When hexagonal cadmium sulphide (P6$_{3}$mc) is calculated with PBEsol, the average volume per atom is 25 Å³/atom. When CdS (F-43m) is measured, the volume is 24.81 Å³/atom (diffraction).

When zinc(II) oxide (under uniaxial strain of +2% in the [1$\bar{1}$00] direction, other dimensions fixed) is calculated with SevenNet-l3i5 (machine-learned potential) (remark: without LO-TO splitting), the highest-frequency Γ mode without LO–TO splitting is 497 cm^-1. In the lab, ZnO (P63mc) shows a highest zone-centre phonon of 552 cm⁻¹ (the silent B1 mode, at 10 K, by inelastic neutron scattering, on a single crystal).